Calculated properties

crystal; space group; system; experiment; method; remark; theoretical band gap [eV]
10H-SiC; P3m1, No. 156; (10-10) in-plane biaxial strain of +1%; unstrained SiC (8-layer polytype, P63mc): band gap 2.8 eV (optical); DD-r²SCANH; -; 3.11
monoclinic Cs2MoO2S2; C2/c, No. 15; (001) in-plane biaxial strain of -3.6%; -; B1WC; -; 3.22
zincblende AlP; -; -; band gap 2.45 eV (300 K, indirect absorption edge); DFT (PBEsol); -; 1.45
tetragonal MgHgSi2Sb4; I-4, No. 82; -; -; r2SCAN meta-GGA; doubtful: two programs disagree under PBEsol; 0.50
ZrVBi; I4/mmm; on the lattice of ZrVSb; -; HSE06 hybrid DFT; -; 0.00
monoclinic Al5P4Sb; Cm, No. 8; -; -; HSE06 hybrid DFT; -; 1.28
orthorhombic RbNa2H3; Immm, No. 71; -; -; r2SCAN meta-GGA; -; 3.54
tetragonal Sn4SSe2Te; P4mm, No. 99; lattice parameters set to Pb4SSe2Te values; -; DFT (PBEsol); -; 0.00
RbN3; R-3m; on the lattice of KN3; -; GW (G₀W₀@HSE06); -; 7.14
trigonal Sn2Ge5Si; P3m1, No. 156; under uniaxial strain of +3% in the [0001] direction; -; AM05; -; 0.00
AlBN2; R3m; at 1.5 GPa; -; B1WC; -; 4.40
monoclinic Ga3Al2N4As; Cm, No. 8; -; -; MS1; -; 0.00